BAl4Sb5 [Cm]
functional: PET-OMat-S+D3(BJ) (machine-learned potential)
elastic Debye temperature θD: 292.6 K

coesite (SiO2) [C2/c], +1% biaxial strain in the (010) plane
functional: HSE06
calculated minimum direct energy gap: 7.718 eV
experiment: unstrained SiO2 (P42/mnm): optical gap 8.75 eV (single crystal, 290 K, optical absorption threshold)

hexagonal Ba₂SrCl₆ [P6̄2m]
functional: r²SCAN+D3(BJ)-ATM
directionally averaged hole effective mass (harmonic mean): 1.257 m₀

RbSnInF6 [P1]
functional: PBEsol
E_form: -2.49 eV/atom

wurtzite CdS [P6₃mc], -1.5% uniaxial strain along [1-100]
functional: PET-OMAD-S (machine-learned potential)
cell volume per atom: 24.6 A^3/atom
experiment: unstrained CdS (P63mc): volume 25.12 Å³/atom (diffraction)

tetragonal Al₅PAs₄ [I4̄m2]
functional: PET-OMAD-S+D3(BJ) (machine-learned potential)
remark: without LO-TO splitting
top zone-centre optical mode: 442 cm⁻¹

rhombohedral Bi₂S₃ [R3̄c], +1.6% uniaxial strain along [0001], other dimensions held
functional: HSE06
remark: without LO-TO splitting
top zone-centre optical mode: 297 cm⁻¹

rhombohedral Ir₄P₄Te₃S [R3], +3% biaxial strain in the (0001) plane
functional: HISS
cell volume per atom: 18.1 A^3/atom

orthorhombic InS [Pnnm], +1% biaxial strain in the (100) plane
functional: PBEsol
calculated band gap: 0.70 eV
experiment: unstrained InS (Pnnm): band gap 1.9 eV (single crystal, 300 K, optical measurements)

orthorhombic HgCd₂Sn₂Te₅ [Imm2], on the lattice of HgPb2Sn2Te5
functional: HSE06
DOS near EF (about ±0.2 eV): 0.225 states/eV per atom

rhombohedral Lu₂N [R3̄m]
functional: r²SCAN+SOC
E_form: -1.28 eV/atom

Hg3SSe2 [Cmc21]
functional: SOGGA11
E_form: -0.23 eV/atom

trigonal InAl₂N₃ [P3̄m1], at 6 GPa
functional: PBEsol
remark: without LO-TO splitting
top zone-centre optical mode: 722 cm⁻¹

orthorhombic CaZrO₃ [Cmcm]
functional: r²SCAN
directionally averaged hole effective mass (harmonic mean): 0.991 m₀

tetragonal CsKCaH₄ [I4mm]
functional: AFQMC
E_coh per atom: 2.249 eV/atom

Sr3PBr3 [Pm-3m]
functional: LDA
E_form: -2.22 eV/atom